Computed values

We ran PET-OMat-S (machine-learned potential) on CaPbTi2O6 in Pmm2 and found that its volume is 13.6 Å³ per atom.
We ran SG4 on Cs2K2OAt2 in I4/mmm and found that its volume is 41.9 Å³ per atom.
When Cs2Al2P2S in C2/m is calculated with PET-OMAD-S (machine-learned potential), the volume is 27.1 Å³ per atom.
When TiGeSi in Fdd2 is calculated with DFT (PBEsol), the volume is 14.6 Å³ per atom.
We ran DFT (PBEsol) on BaCaLa2Au in P4/mmm and found that its volume is 40.2 Å³ per atom.
We ran vdW-DF2 on Mo2RhCu in P4/mmm and found that its volume is 15.4 Å³ per atom.
We ran r2SCAN meta-GGA on GdCuO2 in P63/mmc (at a pressure of 4.5 GPa) and found that its volume is 15.5 Å³ per atom.
We ran OFR2 on Ba2SrMgO in P4/mmm and found that its volume is 32.3 Å³ per atom.
When Pb3S2Se in C2/c ((001) in-plane biaxial strain of -1.6%) is calculated with r2SCAN+rVV10, the volume is 26.7 Å³ per atom.
When AlGaAsSb in Cc is calculated with DFT (PBEsol), the volume is 25.6 Å³ per atom.
When BaPdGe3 in I4mm (at 1 GPa) is calculated with DFT-LDA, the volume is 20.4 Å³ per atom.
We ran HSE06 hybrid DFT on Lu2Y2GaN5 in R-3m and found that its volume is 13.0 Å³ per atom.
When C2V3Mo in P-3m1 is calculated with OFR2, the volume is 11.1 Å³ per atom.
We ran r2SCAN meta-GGA on Hf2W2N3 in Imm2 and found that its volume is 12.0 Å³ per atom.
When BiSb3S6 in Cm (at a pressure of 0.5 GPa) is calculated with PET-OMAD-S+D3(BJ) (machine-learned potential), the volume is 22.9 Å³ per atom.
When HgSnSe in Cmme (+2% biaxial strain in the (001) plane) is calculated with r2SCAN+rVV10, the volume is 27.4 Å³ per atom.
We ran r2SCAN meta-GGA on AlBN2 in P-4m2 (at a pressure of 2.5 GPa) and found that its volume is 8.0 Å³ per atom.
When LiSr2AgO4 in P4/mmm is calculated with SevenNet-0 (machine-learned potential), the volume is 14.3 Å³ per atom.
When AlGa2PAs2 in I-4m2 (uniaxial [100] strain of +1%) is calculated with DFT-LDA, the volume is 21.5 Å³ per atom.
When TiTa3Zr2N6 in R32 is calculated with DFT (PBEsol), the volume is 10.7 Å³ per atom.
When Mg4TaPN6 in Cm is calculated with DFT (PBEsol), the volume is 12.1 Å³ per atom.
We ran HSE06 hybrid DFT on TaRuRhCu in Pmmm and found that its volume is 14.0 Å³ per atom.
We ran r2SCAN+SOC on LiMgLaPd2 in F222 and found that its volume is 20.4 Å³ per atom.
We ran vdW-DF3-opt1 on ZrRhPdCu in Pmmm and found that its volume is 14.9 Å³ per atom.
Experiment gives Li2SnS3 (C2/c) a volume of 18.06 Å³/atom (296 K, diffraction). When Li2SnS3 in Imm2 is calculated with DFT (PBEsol), the volume is 21.7 Å³ per atom.
When MgCd3SeTe3 in Pmm2 (uniaxial [010] strain of -1%) is calculated with r2SCAN meta-GGA, the volume is 32.9 Å³ per atom.
When Li2YAlSe2S2 in C2 is calculated with DFT (PBEsol), the volume is 23.3 Å³ per atom.
We ran HSE06 hybrid DFT on CsInBr2 in R-3m ((0001) in-plane biaxial strain of +1.5%) and found that its volume is 43.8 Å³ per atom.
When Pt3Ag (Pm-3m) is measured, the volume is 14.83 Å³/atom (diffraction). We ran r2SCAN+SOC on Pt3Ag in Cmmm and found that its volume is 15.6 Å³ per atom.
We ran r2SCAN+rVV10 on Sc3BiSeTe5 in Cm and found that its volume is 30.3 Å³ per atom.
When B20 CoGe is calculated with HSE06 hybrid DFT, the volume is 11.8 Å³ per atom.
We ran PET-MAD-S 1.6+D3(BJ) (machine-learned potential) on BiSeBr in P21/m and found that its volume is 31.7 Å³ per atom.